DFT results

crystal & space group & case & theory & result & experimental value \\
\hline
TaNb2N3 & P-6m2 & O substituting for N (next to 6 Nb), 8.33% O & r²SCAN & lattice parameter a 2.946 Å; lattice parameter c 8.658 Å; average bond length at the dopant site (6 nearest neighbors) 2.252 Å; volumetric strain based on volume per atom 0.135 % & - \\
HfZrTi2S8 & Pm & - & GGA-PBEsol & lattice parameter a 6.390 Å; b 3.648 Å; lattice parameter c 9.854 Å & - \\
Co3Al4 & C2/m & - & GGA-PBEsol & lattice parameter a 11.06 Å; b 3.865 Å; lattice parameter c 4.784 Å; volumetric mass density 4.909 g/cm³; nearest-neighbor distance averaged over all atoms 2.375 Å; angle between the a and c axes of the conventional cell 109.7 ° & - \\
NiFe & R-3m & - & GGA-PBEsol & lattice parameter a 2.472 Å; lattice parameter c 12.21 Å; volumetric mass density 8.829 g/cm³; nearest-neighbor distance averaged over all atoms 2.472 Å; shortest interatomic distance d_min 2.472 Å & NiFe (tetrataenite, P4/mmm): density 8.28 g/cm³ \\
2H-AlP & - & Ge_Al defect, substituted fraction x = 1/18 & GGA-PBEsol & lattice parameter a 3.875 Å; lattice parameter c 6.303 Å; average bond length at the dopant site (4 nearest neighbors) 2.396 Å; volumetric strain based on volume per atom 0.083 % & - \\
Rh2O3 & R-3c & Pt substituting for Rh, 1 in 16 & GGA-PBEsol & lattice parameter a 5.137 Å; lattice parameter c 13.85 Å; average bond length at the dopant site (6 nearest neighbors) 2.070 Å; volumetric strain based on volume per atom 0.809 % & - \\
Zn4ZrP2As2 & P4/mmm & Te_As defect (4-fold site), 12.5% Te doping & GGA-PBEsol & lattice parameter a 3.942 Å; lattice parameter c 11.30 Å; average bond length at the dopant site (4 nearest neighbors) 2.905 Å; volumetric strain based on volume per atom 1.425 % & - \\
LiAuI4 & P21/c & - & PBE+D3(BJ) & lattice parameter a 7.056 Å; b 4.263 Å; lattice parameter c 14.29 Å; volumetric mass density 6.167 g/cm³; nearest-neighbor distance averaged over all atoms 2.714 Å; angle between the a and c axes of the conventional cell 117.0 ° & a = 7.1, b = 4.339 Å (diffraction, on the paper's own axes) \\